DFT results

WC predicts that trigonal LaLuY2O6 (P3m1, No. 156) has a calculated minimum direct energy gap of 4.106 eV. LDA predicts that tetragonal GeBiSbSe4 (I-4m2, No. 119) has a D_calc of 6.621 g/cm^3, an avg. NN distance rNN of 2.781 Å, a lattice constant a of 5.675 Å, a c of 11.21 Å and a mean radius of the first coordination shell around the selenium site of 2.829 Å. LDA gives hexagonal MnTe (P63/mmc, No. 194) (under 1 GPa pressure) (remark: doubtful) a near-Fermi-level density of states (DOS, window half-width ≈ 0.2 eV) of 0.295 states/eV per atom. r2SCAN predicts that cubic Be2Ge (Fm-3m, No. 225) (+2.25% equibiaxial strain in (110)) has a near-Fermi-level density of states (DOS, window half-width ≈ 0.2 eV) of 0.078 states/eV per atom, a strain energy of 9.154 meV atom⁻¹ and an average of the two in-plane principal stresses (tension taken as positive) of 4.930 GPa. MACE-MPA-0 (machine-learned potential) predicts that orthorhombic Fe3Ag3Ga2 (Pmmm, No. 47) has a bulk modulus K of 103 GPa. PBEsol predicts that monoclinic GaAl2 (C2/c, No. 15) (under 4 GPa pressure) has a volume per atom of 15.9 A^3/atom. PBEsol gives orthorhombic TlCuO (Cmcm, No. 63) (remark: without LO-TO splitting) a highest phonon wavenumber at q = 0 (without LO–TO splitting) of 606 cm^-1. LDA predicts that rhombohedral Co3Ag3Sn2 (R3m, No. 160) (treated as non-magnetic) has a near-Fermi-level density of states (DOS, window half-width ≈ 0.2 eV) of 1.290 states/eV per atom. r2SCAN predicts that tetragonal Sr2HfSnO6 (P4/mmm, No. 123) (under 2 GPa pressure) has a me* of 0.34 m_e. PBEsol gives hexagonal LiCaSn (P63/mmc, No. 194) a D_calc of 3.560 g/cm^3, an avg. NN distance rNN of 3.099 Å, a lattice constant a of 5.313 Å, a c of 6.323 Å and an average distance from the Ca site to its 11 nearest neighbors of 3.294 Å. MACE-MPA-0 (machine-learned potential) gives tetragonal LiCuH2 (I-42d, No. 122) a modulus of rigidity (Hill average) of 26.49 GPa, an E_VRH of 68.20 GPa, a ΔE relative to P4/mmm of -64.97 meV atom⁻¹, a ν_VRH of 0.287, a longitudinal sound speed in the polycrystalline material of 5.071 km s⁻¹ and a vt (polycrystal) of 2.771 km s⁻¹. WC predicts that rhombohedral Ni3Cu3Sn2 (R3m, No. 160) (under 3 GPa pressure) has a volume per atom of 13.1 A^3/atom. PBE gives rhombohedral NaLiSb2F12 (R-3m, No. 166) (+1.6% equibiaxial strain in (10-10)) a me* of 0.97 m_e. PBEsol predicts that rhombohedral BiFeO3 (R3m, No. 160) (under 16 GPa pressure) has a volume per atom of 10.5 A^3/atom. In the lab, BiFeO3 (R3c) at ambient pressure shows a volume of 12.47 Å³/atom (295 K, diffraction). PBEsol predicts that pyrochlore La2Hf2O7 (remark: doubtful) has a harmonic average of the effective mass of holes over crystal directions of 0.758 m_e. MACE-MPA-0 (machine-learned potential) gives SnSiN2O (Cc) (remark: without LO-TO splitting) a highest phonon wavenumber at q = 0 (without LO–TO splitting) of 903 cm^-1.